First-principles data

Se5S (space group P1), -1% uniaxial strain along [001] by GLLB-SC -> CBM effective mass 0.29 m_e
BaSrFeBiO6 (space group F-43m) by rVV10+U (remark: not the ground state) -> magnetization M 0.35 μB per atom
rhombohedral Zr₄MoC₅ (zirconium molybdenum carbide) (space group R3̄m, No. 166), +2.4% uniaxial strain along [0001], other dimensions held by r2SCAN -> average nearest-neighbour interatomic distance 2.321 Å, minimum first-shell coordination distance d_min of Mo 2.255 Å, longest Mo bond length in the first coordination shell 2.255 Å
GdScO3 (space group Pnma), -0.5% biaxial strain in the (001) plane by rigid-ion Morse (force field) -> mean atomic volume 12.6 Å³/atom [measured: unstrained GdScO3 (Pnma): volume = 12.47 Å³/atom (diffraction)]
tetragonal AlSiGeTaO₈ (space group I4̄m2, No. 119) by r2SCAN -> mean atomic volume 10.1 Å³/atom
tetragonal AlCuSiSe₄ (space group I4̄, No. 82), +1.5% biaxial strain in the (001) plane by B3LYP -> theoretical VBM–CBM gap 3.07 eV
monoclinic Ru-Co-Ni compound RuCoNi (space group P2₁/m, No. 11), +1% biaxial strain in the (100) plane by PBEsol -> magnetization M 0.50 μB per atom
Tl2Ga2SeTe3 (space group Fmm2) by PBE -> mean atomic volume 31.3 Å³/atom
monoclinic WSeTe (space group Cm, No. 8), +1.6% biaxial strain in the (001) plane by rVV10 -> mean atomic volume 24.7 Å³/atom
orthorhombic WVO₄ (tungsten vanadium oxide) (space group Cmmm, No. 65) by PET-OMat-S (machine-learned potential) (remark: doubtful: it relaxed to a cell whose proportions differ from the given one's by over 8%) -> mean atomic volume 11.5 Å³/atom
Th2FeN3 (space group Immm) by PBEsol -> theoretical VBM–CBM gap 0.00 eV
MnP-type PtSi, +1.5% biaxial strain in the (001) plane by PET-OMAD-S (machine-learned potential) -> energy relative to the unstrained structure 5.581 meV/atom, average in-plane stress (σxx + σyy)/2 (tensile > 0) 3.904 GPa
tetragonal Ru-Cu-Al compound RuCuAl₂ (space group P4/mmm, No. 123), -1% biaxial strain in the (100) plane by PET-OMat-S (machine-learned potential) -> lowest ω_opt(Γ) (< 0 if imaginary) 144.7 cm-1
cubic ordered In₀.₂₅Ga₀.₇₅Sb (space group P4̄3m, No. 215), -0.75% biaxial strain in the (111) plane by B3LYP (remark: doubtful: it includes the strain energy of another functional's geometry) -> energy relative to the unstrained structure 4.008 meV/atom
trigonal AgLaOS (space group P3m1, No. 156), +1.6% biaxial strain in the (0001) plane, other dimensions held by PBE -> average nearest-neighbour interatomic distance 2.462 Å, minimum first-shell coordination distance d_min of O 2.462 Å, longest O bond length in the first coordination shell 2.462 Å
tetragonal Ta₃Ti₃C₄N₂ (space group P4mm, No. 99) by optB88-vdW -> density of states within about 0.4 eV of the Fermi energy 0.364 states/eV per atom
rhombohedral ordered Sc₀.₄In₀.₄Al₀.₂N (space group R3m, No. 160), -0.75% uniaxial strain along [0001] by PBEsol -> mean atomic volume 11.1 Å³/atom
orthorhombic SrBiCuS₃ (strontium bismuth copper sulfide) (space group Cmcm, No. 63) by PBE -> mean atomic volume 23.0 Å³/atom
Hf3SSe5 (space group R3), +1% biaxial strain in the (0001) plane, other dimensions held by LDA -> harmonic average of the effective mass of holes over crystal directions 0.562 m_e
monoclinic Zr₄PtSi₃ (zirconium platinum silicide) (space group Pm, No. 6) by MACE-MPA-0 (machine-learned potential) (remark: without LO-TO splitting) -> highest-frequency Γ mode without LO–TO splitting 355 cm-1
hexagonal Ba-Bi compound Ba₅Bi₃ (space group P6₃/mcm, No. 193), -1% uniaxial strain along [1-100] by PET-OMat-S (machine-learned potential) -> mean atomic volume 46.4 Å³/atom
monoclinic ordered Zr₀.₅Ti₀.₅Si₀.₅Ge₀.₅ (space group Pm, No. 6), -0.75% biaxial strain in the (001) plane by PBEsol -> longest Zr bond length in the first coordination shell 2.910 Å, relative change in the (001) interplanar spacing 0.696 %
trigonal Tl₂MnNb₆O₁₈ (thallium manganese niobium oxide) (space group P3̄m1, No. 164) by r2SCAN -> highest spin magnetic moment among all atomic sites 2.790 μ_B
hexagonal ordered W₀.₅Mo₀.₅Co₃ (space group P6̄m2, No. 187) by SevenNet-0 (machine-learned potential) -> mean atomic volume 11.6 Å³/atom
orthorhombic ZrPtSi₂ (zirconium platinum silicide) (space group Pmn2₁, No. 31), +1.5% biaxial strain in the (001) plane by LDA -> density of states within about 0.2 eV of the Fermi energy 0.264 states/eV per atom, energy relative to the unstrained structure 6.468 meV/atom, average in-plane stress (σxx + σyy)/2 (tensile > 0) 4.471 GPa
monoclinic Tb₂Co₃Ge₅ (terbium cobalt germanide) (space group C2/c, No. 15) by PBE -> E_form -0.59 eV per atom
monoclinic Si₃CO₈ (space group C2, No. 5) by PBE+D3 -> CBM effective mass 0.65 m_e
cubic SrTiO3 (space group Pm-3m), +1.2% uniaxial strain along [111] by PET-OMat-S (machine-learned potential) -> energy relative to the unstrained structure 1.482 meV/atom, uniaxial stress (+ tensile, − compressive) 3.169 GPa
monoclinic TiZrMoSi₆ (titanium zirconium molybdenum silicide) (space group P2, No. 3) by r2SCAN -> E_form -0.46 eV per atom
Zr₃Cl₄F₂, 2D sheet, -1.5% uniaxial strain in its plane, at right angles to a shortest lattice vector by SevenNet-l3i5 (machine-learned potential) -> energy relative to the unstrained structure 1.381 meV/atom, uniaxial stress as force per unit width (positive for tension) -0.974 N/m
trigonal ordered MgS₀.₅Te₀.₅ (space group P3m1, No. 156) by WC -> theoretical smallest direct gap 1.394 eV
trigonal Ir-Co compound IrCo₂ (space group P3̄m1, No. 164), -2.4% uniaxial strain along [0001] by LDA (remark: not the ground state) -> density of states within about 0.2 eV of the Fermi energy 1.403 states/eV per atom, mean Fermi velocity ⟨vF⟩ 3.202 10⁵ m/s, spin polarisation near the Fermi level -12.10 %, highest spin magnetic moment among all atomic sites 1.277 μ_B, energy relative to the unstrained structure 11.08 meV/atom, uniaxial stress (+ tensile, − compressive) -12.70 GPa